Computed values

With PBEsol, we obtain for MgZnCuInS4 (I-4) (remark: doubtful) a static dielectric constant ε0 of 9.7.

With HSEsol, we obtain for the lanthanum rhodium germanide La2Rh3Ge (R-3m, no. 166) (-1.5% biaxial strain in the (0001) plane) a density of electronic states g(E) within roughly 0.2 eV on either side of the Fermi level of 0.409 states/eV per atom, a ΔE vs. the undeformed cell of 5.570 meV/atom and an average of the two in-plane principal stresses (tension taken as positive) of -3.288 GPa.

With LDA, we obtain for NiCuAs2 (P-3m1) a lowest ω_opt(Γ) (< 0 if imaginary) of 112.1 cm^-1.

With SevenNet-0 (machine-learned potential), we obtain for Pt3Ni2Au (P4/mmm) (remark: without LO-TO splitting) a highest phonon wavenumber at q = 0 (without LO–TO splitting) of 221 cm^-1.

Measurements on V3B4 (Immm) find a volume of 8.62 Å³/atom (295 K, diffraction). Calculations on the vanadium boride V3B4 (Immm, no. 71) with r²SCAN yield an atomic volume of 8.4 Å^3/atom.

With PBEsol, we obtain for Pb2H2O2ClBr (P3m1, no. 156) (remark: without LO-TO splitting) a highest phonon wavenumber at q = 0 (without LO–TO splitting) of 3578 cm^-1.

Calculations on TiSi2C3 (P3m1, no. 156) with PBEsol yield a hole eff. mass (directional harmonic avg.) of 0.748 m_e, an arithmetic mean of the Voigt and Reuss shear moduli of 80.87 GPa, a Young's modulus (Voigt–Reuss–Hill average) of 213.7 GPa, an elastic modulus C11 of 389.7 GPa and an elastic modulus C12 of 113.4 GPa.

Calculations on ordered LiMg0.5Zn0.5Sb (P-4m2, no. 115) with DSH yield a theoretical band gap of 1.51 eV.

With SevenNet-l3i5 (machine-learned potential), we obtain for the thallium niobium oxide TlNbO4 (P2/c, no. 13) an atomic volume of 13.3 Å^3/atom.

With LDA, we obtain for h-TiAl2 (+2.25% shear strain between [100] and [001]) a density of electronic states g(E) within roughly 0.2 eV on either side of the Fermi level of 0.435 states/eV per atom, a ΔE vs. the undeformed cell of 2.525 meV/atom and a shear stress σs of 2.390 GPa.

With HSE06, we obtain for ordered Mg0.5Cd0.25Hg0.25Te (P3m1, no. 156) (-1% biaxial strain in the (0001) plane) a theoretical minimum direct band gap of 1.368 eV, a ΔE vs. the undeformed cell of 1.550 meV/atom and an average of the two in-plane principal stresses (tension taken as positive) of -0.724 GPa.

With LDA, we obtain for the Ca-Ir-Ru-Sn compound CaIrRuSn2 (I-4m2, no. 119) a theoretical band gap of 0.00 eV.